Calculated properties

Ba2FeTl2O6 in I4/mmm was studied in PBE+U, where its atomic volume equals 16.7 Å3/atom.
Within PBE+D3(BJ), Pt$_2$S$_6$Sn in P$\bar{3}$1m ((0001) plane strained biaxially by +2%, remaining dimensions unchanged) is found to have a theoretical bandgap of 0.87 eV.
Within PET-MAD-S 1.6 (machine-learned potential), MgAgAs-type hafnium nickel tin (uniaxial [111] strain of -4.5%) is found to have an atomic volume of 18.2 Å3/atom. In the lab, unstrained HfNiSn (F-43m) shows a volume of 18.77 Å³/atom (diffraction).
ordered In$_{0.75}$Ga$_{0.25}$Te$_{0.25}$Se$_{0.75}$ in P3m1 was studied in PBE+D3(BJ) (remark: doubtful: the gap is so narrow that the bands may be crossed or inverted), where its theoretical minimum direct energy gap equals 0.130 eV.
Within vdW-DF-cx, CGe$_2$Si in Cm (uniaxial [001] strain of +3%) is found to have a DOS within ~0.2 eV of E$_F$ of 0.093 states/eV per atom.
Within PET-OMAD-S (machine-learned potential), AlC$_2$Nb in P6$_3$mc (using the GaNbC$_2$ cell parameters) is found to have a lowest zone-center optical phonon frequency (negative if imaginary) of 91.33 cm-1.
Within PBEsol, B1 cesium iodide (biaxially strained by +1% in the (111) plane) is found to have a static dielectric constant κ of 5.6. Experiment gives unstrained CsI (Pm-3m) a static permittivity of 6.54 (290 K).
fluorite-type cobalt disilicide in Fm$\bar{3}$m (biaxially strained by +2% in the (001) plane) was studied in RPBE (remark: without LO-TO splitting), where its highest optical phonon frequency at Γ equals 348 cm-1.
A sheet of As was studied in revTPSS, where its electron affinity equals 3.75 eV.
Within PBE, ordered Hf$_{0.375}$Ti$_{0.625}$Si in Pm (biaxially strained by +1% in the (001) plane) is found to have a cell length a of 6.766 Å, a lattice parameter b of 3.741 Å, a c-axis lattice parameter of 10.14 Å, a crystallographic density D$_x$ of 6.464 g/cm3, a mean nearest-neighbour distance of 2.531 Å and a shortest center-to-vertex distance in the Ti coordination polyhedron of 2.548 Å.
Within PBE, octalithium plumbate in R$\bar{3}$ (shear strain of +6.75% between the [1$\bar{1}$00] and [0001] directions) (remark: doubtful) is found to have a harmonic mean of the directional hole effective masses of 2.157 m0.
Within PET-OMat-S (machine-learned potential), AlGa$_2$In$_3$N$_6$ in P3m1 (uniaxial [11$\bar{2}$0] strain of -3%) is found to have an E(ε) − E(0) of 7.794 meV/atom and a uniaxial stress (tension positive) of -6.178 GPa.
ordered In$_{0.5}$Al$_{0.5}$N in Cm was studied in PBE (remark: doubtful: it includes the strain energy of another functional's geometry), where its ΔE$_f$ equals -0.57 eV atom⁻¹.
ordered Ba$_{0.5}$Sr$_{0.5}$TiO$_3$ in P4/mmm (uniaxial [001] strain of -0.5%) was studied in PET-OMat-S (machine-learned potential), where its atomic volume equals 12.7 Å3/atom.
Within PET-MAD-S 1.6 (machine-learned potential), CCd$_2$K$_4$S$_2$ in P4/mmm (remark: without LO-TO splitting) is found to have a highest optical phonon frequency at Γ of 249 cm-1.
Within PBEsol, Al$_2$CuNi in P4mm is found to have a DOS within ~0.2 eV of E$_F$ of 0.312 states/eV per atom and a mean Fermi speed of 6.639 10⁵ m/s.
GeLi$_2$PbTe$_4$ in I$\bar{4}$ was studied in PBE+D3(BJ), where its atomic volume equals 33.9 Å3/atom.
Within PW91, GeN$_8$Si$_2$Zn$_4$Zr in P1 (remark: doubtful: it includes the strain energy of another functional's geometry) is found to have a ΔE$_f$ of -0.64 eV atom⁻¹.
Within SevenNet-0 (machine-learned potential), ScAl2N3 in Cm (+2.4% uniaxial strain along [100]) is found to have an atomic volume of 12.0 Å3/atom.
Within LDA, ordered Mo$_{0.5}$W$_{0.5}$SSe in P$\bar{6}$m2 ((0001) plane strained biaxially by +1.5%, remaining dimensions unchanged) is found to have a harmonic mean of the directional hole effective masses of 0.659 m0.
Within r²SCAN+D3(BJ), zinc-blende MgSe in F-43m is found to have an atomic volume of 25.9 Å3/atom.
rutile-type iron(II) fluoride (biaxially strained by +1% in the (001) plane) was studied in rSCAN, where its net spin moment equals 0.00 Bohr magnetons per atom. Experiment gives FeF2 (amorphous) a saturation moment per atom of 1.3 μB (film, approximate; saturated at high field, below 21 K, magnetization).
Within PET-OMat-S (machine-learned potential), Cu$_3$In$_5$ in Pm is found to have an arithmetic mean of the Voigt and Reuss shear moduli of 8.99 GPa and an aggregate Young's modulus Y (VRH) of 25.40 GPa.
HfMo$_2$N$_6$W$_3$ in P$\bar{3}$m1 (biaxially strained by +1% in the (0001) plane) was studied in PBEsol, where its theoretical bandgap equals 0.00 eV.
Within MACE-MPA-0 (machine-learned potential), NbO$_6$Pb$_2$Ti in P4mm is found to have an arithmetic mean of the Voigt and Reuss shear moduli of 26.51 GPa, an aggregate Young's modulus Y (VRH) of 68.97 GPa, a second-order elastic constant C$_{11}$ of 178.0 GPa, a second-order elastic constant C$_{12}$ of 70.21 GPa, a second-order elastic constant C$_{13}$ of 45.81 GPa and a second-order elastic constant C$_{33}$ of 36.86 GPa.
Within PBE, NaCrP2S7 in C2 (-1.2% biaxial strain in the (001) plane) is found to have a cell length a of 8.542 Å, a lattice parameter b of 9.638 Å, a c-axis lattice parameter of 6.718 Å, a crystallographic density D$_x$ of 2.227 g/cm3, a mean nearest-neighbour distance of 2.168 Å and a shortest center-to-vertex distance in the P coordination polyhedron of 2.028 Å.
Within PBEsol, indium vanadate in I4$_1$/a (uniaxial [110] strain of +1.5%) is found to have a theoretical minimum direct energy gap of 1.611 eV.
Within PET-MAD-S 1.6 (machine-learned potential), Ge$_2$Si$_3$Sn in P3m1 (uniaxial [1$\bar{1}$00] strain of +1.5%) is found to have an atomic volume of 23.5 Å3/atom.
silicon-III was studied in MACE-MPA-0 (machine-learned potential), where its atomic volume equals 18.4 Å3/atom. In the lab, it shows a volume of 18.26 Å³/atom (diffraction).
Within rigid-ion Morse (force field), Ba$_3$O$_9$Ti$_2$Zr in P4/mmm is found to have an atomic volume of 13.5 Å3/atom.
Within PBEsol, CsLuO$_6$Ti$_2$ in Amm2 (pressure: 1.5 GPa) is found to have a harmonic mean of the directional hole effective masses of 1.451 m0.
BCRu in P$\bar{6}$m2 was studied in PBE (remark: not the ground state), where its atomic volume equals 9.0 Å3/atom.